DFT results

Ga2Se5 (C2/c) was studied in HSE06+D3, where its enthalpy of formation equals -0.5 eV per atom.
In the lab, TaGe2 (P6222) shows a density of 11.392 g/cm³ (CrSi2 type, X-ray density). CrSi2-type TaGe2 was studied in DFT-r2SCAN, where its ρ equals 11.26 g cm⁻³, its atomisation energy per atom equals 5.44 eV per atom and its D(EF) equals 0.39 per eV per atom.
Within DD-r2SCANH with spin-orbit coupling, monoclinic Zr2Se3S3 (Pm) is found to have a DD-r2SCANH minimum direct gap minus fundamental gap of 0.06 eV.
monoclinic Ba2Fe3F10 (barium iron fluoride) (P2_1/c) was studied in r2SCAN+U, where its shear modulus of elasticity equals 24 GPa and its Young's modulus equals 63 GPa.
Within DFT-r2SCAN, the (105) surface of orthorhombic intermetallic TaMo7 (Immm) is found to have a work function φ of 3.9 eV.
Within DFT-r2SCAN, monoclinic intermetallic Ac2Hg2Sn3 (C2/m) is found to have a bulk modulus K of 56 GPa.
Within DFT-r2SCAN, orthorhombic intermetallic HoMnAl (Imma) is found to have a shear modulus of elasticity of 53 GPa and a Young's modulus of 128 GPa.
In experiments on Ba2Cd2As3 (C2/m), the volume is 28.50 Å³/atom (170 K, diffraction). monoclinic Ba2Cd2As3 (barium cadmium arsenide) (C2/m) was studied in r2SCAN+rVV10, where its cell volume per atom equals 29 A^3/atom.
Within Slack's formula on r2SCAN+U's elastic constants, rhombohedral CaCoTi(PO4)3 (R3c) is found to have a phonon thermal conductivity at T = 300 K (Slack model) of 2.88 W m-1 K-1.
Within r2SCAN+rVV10, trigonal BiSb2Te3 (P-3m1) is found to have a cell volume per atom of 33 A^3/atom.
chalcostibite CuSbS2 was studied in derived from AMSET without the carriers' screening of phonons (r2SCAN's bands fitted to HSE06's, with spin-orbit coupling), and from the phonons' Boltzmann equation (r2SCAN+rVV10), where its n-type zT_max at 600 K with κ_lat extrapolated from 300 K equals 0.854.
Within DD-RSH-CAM with spin-orbit coupling, monoclinic La2SiN3 (C2/m) is found to have a calculated excess of the smallest direct bandgap over the fundamental bandgap at the DD-RSH-CAM level of 0.10 eV.
The (110) surface of TaMo2Be2 (P4/mbm) was studied in DFT-r2SCAN, where its surface energy γ equals 3.2 J/m².
When LaNi5 (P6/mmm) is measured, the volume is 14.42 Å³/atom (diffraction). Within DFT-r2SCAN, CaCu5-type LaNi5 is found to have a cell volume per atom of 14 A^3/atom.
Within isotropic Eliashberg theory in r2SCAN, orthorhombic Tm4BS3 (Cmmm) is found to have a Tc (iso. Eliashberg, r2SCAN, incl. any SOC correction) of 0.0 K.
Within DFT-r2SCAN, monoclinic Er2Mo2C3 (erbium molybdenum carbide) (C2/m) is found to have an enthalpy of formation of -0.5 eV per atom.